First-principles data

At the vdW-DF2 level, AgBa₄As (P2/m) (remark: without LO-TO splitting) shows a highest-frequency Γ mode without LO–TO splitting of 123 cm⁻¹. According to PBEsol, PdFeSc₂ (P4/mmm) (remark: without LO-TO splitting) has a highest-frequency Γ mode without LO–TO splitting of 330 cm⁻¹. According to PBEsol, Sn₂Ag₂LaSr (P3̄m1) (remark: without LO-TO splitting) has a highest-frequency Γ mode without LO–TO splitting of 162 cm⁻¹. According to r2SCAN, PbPd₅ (R32) (remark: without LO-TO splitting) has a highest-frequency Γ mode without LO–TO splitting of 186 cm⁻¹. According to PET-OMAD-S (machine-learned potential), InAl4AsSb4 (R3m) (remark: without LO-TO splitting) has a highest-frequency Γ mode without LO–TO splitting of 347 cm⁻¹. At the PET-OMAD-S (machine-learned potential) level, Ga₂Cu₂MgSr (P3̄m1) (remark: without LO-TO splitting) shows a highest-frequency Γ mode without LO–TO splitting of 254 cm⁻¹. According to EAM (force field), PdTiZr (P4/nmm) (+1.6% (001) biaxial strain, out-of-plane dimension fixed) (remark: doubtful: it relaxed to a cell whose proportions differ from the given one's by over 8%; without LO-TO splitting) has a highest-frequency Γ mode without LO–TO splitting of 221 cm⁻¹. At the SevenNet-0+D3(BJ) (machine-learned potential) level, LaSeCl (F-43m) (remark: without LO-TO splitting) shows a highest-frequency Γ mode without LO–TO splitting of 164 cm⁻¹. At the HSE06 level, L12 Pd3Sn (Pm-3m) (remark: without LO-TO splitting) shows a highest-frequency Γ mode without LO–TO splitting of 200 cm⁻¹. At the r2SCAN level, VTl₃Se₄ (I4̄3m) (+3% (111) biaxial strain) (remark: without LO-TO splitting) shows a highest-frequency Γ mode without LO–TO splitting of 374 cm⁻¹. In the lab, unstrained VTl3Se4 (I-43m) shows a highest zone-centre phonon of 365.9 cm⁻¹ (300 K, Raman). At the r2SCAN level, AlGa₆YN₈ (P4̄2m) (remark: without LO-TO splitting) shows a highest-frequency Γ mode without LO–TO splitting of 745 cm⁻¹. At the HSE06 level, matlockite-type GdOCl (remark: without LO-TO splitting) shows a highest-frequency Γ mode without LO–TO splitting of 574 cm⁻¹.